Benchmark for Ag7Zr6F31 (R-3)

Volume
- lab: 12.61 Å³/atom (diffraction)
- calculated, PBE0: 12.77 Å³/atom
- calculated, DFT (PBEsol): 12.37 Å³/atom
- calculated, r2SCAN meta-GGA: 12.47 Å³/atom
- calculated, PET-OMat-S (machine-learned potential): 13.08 Å³/atom
- calculated, HSE06 hybrid DFT: 12.8 Å³/atom

Lattice constant a
- lab: 14.009 Å
- calculated, HSE06 hybrid DFT: 14.03 Å

Lattice constant c
- lab: 9.79 Å (diffraction)
- calculated, HSE06 hybrid DFT: 9.907 Å